{"formula": "YMnGe", "case": "(001) film, about 14 Å thick (on the ordered crystal's own axes), with Mg for the outermost Y", "xc": "HSE06", "mean density of states in a window of roughly ±0.2 eV centred on EF [states/eV per atom]": 0.286, "electron spin polarization in an energy window around EF [%]": -54.40, "largest local magnetic moment (spin contribution) [μB]": 3.929}
{"formula": "In5P2As3", "sg": "C2", "xc": "HSE06", "computed energy gap [eV]": 0.7, "lab value": "In5P2As3 (alloy, F-43m): band gap = 0.79 eV (film, 77 K, photoluminescence)"}
{"formula": "K2TlFeO4", "sg": "I-4", "xc": "PBEsol+U", "remark": "not the ground state", "magnetic moment [Bohr magnetons per atom]": 0.6}
{"formula": "BaCu2Ga5", "sg": "Immm", "case": "(010) slab, 17.7 Å film", "xc": "PET-OMat-S (machine-learned potential)", "surface energy [J m⁻²]": 0.8}
{"formula": "Sc3Te4", "sg": "P-1", "case": "P_Te (4-fold site), 1 in 20", "xc": "r2SCAN", "ΔE_sub [eV]": 0.3}
{"formula": "InGa3Al2N6", "sg": "P3m1", "case": "neutral Ar interstitial, 36-atom cell, from the pure elements", "xc": "r2SCAN", "E_form [eV]": 7.2}
{"formula": "HfZrSe4", "sg": "P2/m", "xc": "r2SCAN+D3(BJ)", "cell volume per atom [Å^3/atom]": 26}
{"formula": "AgGaP2S6", "sg": "C2", "xc": "HSE06+D3", "lowest photon energy hν with α ≥ 10 μm⁻¹ [eV]": 3.862, "589 nm reflectivity [%]": 19.86, "refractive index at a wavelength of 589 nm": 2.608, "imaginary refractive index (589 nm)": 0.000, "refractive index at a wavelength of 193 nm": 2.788, "imaginary refractive index (193 nm)": 1.264}
{"formula": "Fe3Co2Ni2", "sg": "R3m", "case": "(11-20) slab, 6.2 Å film", "xc": "r2SCAN", "magnetic moment [Bohr magnetons per atom]": 2.0}
{"formula": "VMo", "sg": "Pmmn", "case": "Ta_V (next to 8 Mo and 6 V), 12.5% Ta", "xc": "HSE06", "mean density of states in a window of roughly ±0.4 eV centred on EF [states/eV per atom]": 0.639}
{"formula": "Ca3Ir4Sn4", "sg": "I-43m", "xc": "r2SCAN", "mean density of states in a window of roughly ±0.4 eV centred on EF [states/eV per atom]": 0.449}
{"formula": "ZrV4Ru5", "sg": "P4/mmm", "case": "Zr_Ru^{0} (14-fold site), 40-atom cell, from the pure elements", "xc": "r2SCAN", "E_form [eV]": 0.9}
{"formula": "TaMnPt2", "sg": "P4/mmm", "case": "Hf_Ta, 1 in 8", "xc": "optB86b-vdW", "remark": "doubtful: it includes the strain energy of another functional's geometry", "ΔE_sub [eV]": -1.0}
{"formula": "2H-YCuO2", "sg": "P63/mmc", "case": "Co_Cu, 1 in 8", "xc": "r2SCAN", "ΔE_sub [eV]": 0.5}
{"formula": "CaHf4Zn5", "sg": "P4/mmm", "xc": "r2SCAN", "cell volume per atom [Å^3/atom]": 19}
{"formula": "MoTe2", "sg": "P-6m2", "case": "sheet, 2 layers", "xc": "TASK", "direction-averaged hole mass mh (harmonic mean) [m₀]": 0.590}
{"formula": "V2S", "sg": "P4/nmm", "xc": "r2SCAN+D3(BJ)", "cell volume per atom [Å^3/atom]": 14}
{"formula": "MgCdTe2", "sg": "Cm", "case": "(010) slab, 9.2 Å film", "xc": "BLYP", "computed energy gap [eV]": 2.1}
{"formula": "HgGaSbTe", "sg": "R3m", "case": "(11-20) slab, 4.4 Å film", "xc": "LDA", "computed energy gap [eV]": 1.1}
{"formula": "Pt2Al3", "sg": "P-3m1", "case": "Hf substituting for Al (6-fold site), 1 in 18", "xc": "PET-OMAD-S (machine-learned potential)", "ΔE_sub [eV]": 0.7}
{"formula": "Rh2AgGa2", "sg": "P4/mbm", "case": "(100) slab, 10.6 Å film", "xc": "PBEsol", "surface energy [J m⁻²]": 1.9}
{"formula": "BaSr2Pd", "sg": "Cmcm", "case": "(001) slab, 5.2 Å film", "xc": "PBEsol", "E_vac − EF [eV]": 2.4}
{"formula": "RbMoPO5Cl", "sg": "P4/nmm", "case": "(100) slab, 6.5 Å film", "xc": "MACE-MPA-0 (machine-learned potential)", "surface energy [J m⁻²]": 0.3}
{"formula": "RhClI2", "sg": "C2/m", "case": "sheet, 1 layer", "xc": "r2SCAN+D3(BJ)", "formation energy per atom [eV per atom]": -0.6}
{"formula": "TiAuAl", "sg": "P-6m2", "xc": "HSE06", "remark": "doubtful: it includes the strain energy of another functional's geometry", "formation energy per atom [eV per atom]": -0.5}
{"formula": "LuBiO4", "sg": "C2/c", "case": "(010) slab, 5.5 Å film", "xc": "HSE06", "computed direct band gap [eV]": 2.896}
{"formula": "MgNbCo2", "sg": "Fm-3m", "case": "(110) surface, 4.2 Å film", "xc": "LDA", "remark": "doubtful: it includes the strain energy of another functional's geometry", "surface energy [J m⁻²]": 1.9}
{"formula": "Zr3S2Se4", "sg": "C2/m", "case": "sheet, 2 layers", "xc": "rVV10", "computed direct band gap [eV]": 0.662}
{"formula": "TaNbAsP", "sg": "Pc", "xc": "r2SCAN", "lattice parameter a [Å]": 4.797, "b-axis length [Å]": 9.594, "c lattice constant [Å]": 6.266}
{"formula": "Sr2NiRu3Ge4", "sg": "C222", "xc": "MACE-MPA-0 (machine-learned potential)", "bulk elastic modulus [GPa]": 78}
{"formula": "Ca5P8", "sg": "C2/m", "case": "La_Ca (site 1 of 3), 1 in 10", "xc": "r2SCAN", "computed largest eigenvalue gap in the neighborhood of the Fermi level [eV]": 1.276, "computed energy separation between the highest filled and lowest empty states [eV]": 0.000}
{"formula": "post-perovskite MgGeO3", "sg": "Cmcm", "case": "Co_Ge, 1 in 6", "xc": "r2SCAN", "remark": "doubtful: the cell isn't fully relaxed", "ΔE_sub [eV]": 2.2}